Simulation summary

Calculations on ZrRh (Cmcm) with r²SCAN yield a volume of 18 A^3/atom. In the lab, ZrRh (Pm-3m) shows a volume of 17.89 Å³/atom (diffraction).
With r²SCAN, we obtain for triclinic Bi12NiIn3O28 (P1, #1) a volume of 14 A^3/atom.
With r²SCAN, we obtain for monoclinic CuP2 (P2_1/c, #14) (without spin polarization) a volume of 16 A^3/atom. In experiments on CuP2 (P21/c), the volume is 16.14 Å³/atom (diffraction).
Calculations on tetragonal Y2GeS (I4_1/amd, #141) with r²SCAN yield a volume of 23 A^3/atom.
With r²SCAN, we obtain for Ti4Zn3Ga (Pmmm) (no spin) a volume of 15 A^3/atom.
Calculations on orthorhombic Na3AgSe2 (Ibam, #72) with r²SCAN yield a volume of 25 A^3/atom.
Calculations on tetragonal FeAl (P4/mmm, #123) with r²SCAN yield a volume of 13 A^3/atom. In experiments on FeAl (Pm-3m), the volume is 12.32 Å³/atom (diffraction).
Calculations on tetragonal Sr2Eu2In2N (I4_1/amd, #141) with r2SCAN+rVV10 yield a volume of 28 A^3/atom.